Computed values

Br₆KRhSn [P1]
functional: vdW-DF-cx
ΔH_f: -0.8 eV atom⁻¹

half-Heusler PtSbSc
functional: the RPA on the volume (on PBEsol's orbitals)
V_RPA: 21.20 Å3/atom

Ra2CrNbO6 [Fm-3m]
functional: r²SCAN+U
ΔH_f: -3.0 eV atom⁻¹

Cs2NaCeBr6 [Fm-3m]
functional: the free ion's multiplets
effective paramagnetic moment μ_eff of the isolated f-electron ion at 300 K: 2.6 Bohr magnetons

La₂O₂Se [Amm2]
functional: PBE
theoretical E_gap: 1.6 eV

CeMg₈Zn [C2/m]
functional: r2SCAN
remark: the magnetic order is undecided
site magnetic moment (max.): 0.76 Bohr magnetons
magnetization: 0.05 T
Fermi-level spin polarization magnitude: 19 %

inverse Heusler CoFe₂Ga, double counting: fixed, kelvin: 600
functional: PBEsol+DMFT at 600 K with a fixed double counting
magnetic-ion PDOS normalized to the total DOS at the poorer DMFT gap edge (0 when the gap is absent or determined by a wide band): 0.0 %

La2CdAl3 [P63/mmc]
functional: r2SCAN
density ρ: 5.63 g cm⁻³
energy relative to the most stable decomposition products: 29 meV atom⁻¹
E_coh: 3.77 eV atom⁻¹
DOS(E_F): 0.38 per eV per atom

HfSiV [I4/mmm]
functional: r2SCAN
density ρ: 8.99 g cm⁻³
energy relative to the most stable decomposition products: 20 meV atom⁻¹
E_coh: 6.00 eV atom⁻¹
DOS(E_F): 0.46 per eV per atom

NiO₃Re [P-31c]
functional: r²SCAN+U
ΔH_f: -1.4 eV atom⁻¹

2H-CSi
functional: r2SCAN
cell volume per atom: 10 Å3/atom
measured: volume 10.34 Å³/atom (diffraction)

BiF₇Mg [Imma]
functional: r2SCAN
energy required to liberate one F₂ molecule: 1.31 eV per molecule
first-stage gravimetric F₂ release capacity: 10.4 %

Ag₂Lu₂Tl [P4/mbm]
functional: r2SCAN
theoretical E_gap: 0.0 eV

GaLi₂Mn₃O₈ [C2/m]
functional: r²SCAN+U
theoretical smallest direct gap: 1.33 eV

MoO₃V [R3c]
functional: r²SCAN+U
cell volume per atom: 11 Å3/atom

MgNb2Co3Sb3 [Cc]
functional: PBE
theoretical smallest direct gap: 0.99 eV

AlBr₁₀Na₃Zr [R3m]
functional: r2SCAN
density ρ: 3.10 g cm⁻³
energy relative to the most stable decomposition products: 26 meV atom⁻¹
E_coh: 3.32 eV atom⁻¹

Hg₂LiNa₃Pd₂ [I-42d]
functional: r2SCAN
ΔH_f: -0.2 eV atom⁻¹

CoAl2 [I4/mmm]
functional: r2SCAN
cell volume per atom: 13 Å3/atom

Ti2InC [P63/mmc]
functional: r²SCAN+rVV10
net magnetic moment μ: 0.0 μB per atom

barringerite (Fe₂P)
functional: PBE
density ρ: 7.11 g cm⁻³
energy relative to the most stable decomposition products: 10 meV atom⁻¹
E_coh: 4.90 eV atom⁻¹
DOS(E_F): 0.95 per eV per atom
measured: density 6.85 g/cm³

Br₂ClH₂O [P1]
functional: optB86b-vdW
density ρ: 2.91 g cm⁻³
energy relative to the most stable decomposition products: 41 meV atom⁻¹

Nb3Ni2Si [Fd-3m]
functional: r2SCAN
net magnetic moment μ: 0.0 μB per atom

Ag₂Se₃Sn₂ [Cm]
functional: PBE
cell volume per atom: 26 Å3/atom

Cl₆MoV [F222]
functional: r²SCAN+U+rVV10
spin polarisation of the current along its most favourable direction: 0.0 %
largest altermagnetic band splitting: 0.00 eV
mean altermagnetic spin-splitting energy ⟨ΔE⟩: 0.000 eV
energy of the lowest non-altermagnetic order relative to the lowest altermagnetic order: -0.9 meV per magnetic atom

CO₃Sr [P2₁3]
functional: HSE06
theoretical smallest direct gap: 6.48 eV

CsCuSe [P4/nmm]
functional: r2SCAN
cell volume per atom: 27 Å3/atom

B₆Ti₃W [Amm2]
functional: r2SCAN
density ρ: 7.08 g cm⁻³
energy relative to the most stable decomposition products: 19 meV atom⁻¹
E_coh: 6.90 eV atom⁻¹
DOS(E_F): 0.11 per eV per atom

Mn₆Si₅ [Ibam]
functional: r2SCAN
net magnetic moment μ: 1.4 μB per atom

Br₂Sn [P4₂/mnm]
functional: r²SCAN+rVV10
theoretical E_gap: 1.7 eV
measured: Br2Sn (Pnma): band gap 3.4 eV (powder, 300 K, diffuse reflectance)

CCl₂Ta₂ [R-3m]
functional: r²SCAN+rVV10
density ρ: 9.45 g cm⁻³
E_coh: 6.47 eV atom⁻¹
DOS(E_F): 0.259 per eV per atom

CdGe₄Ir₄Na [P4/mmm]
functional: r2SCAN
net magnetic moment μ: 0.0 μB per atom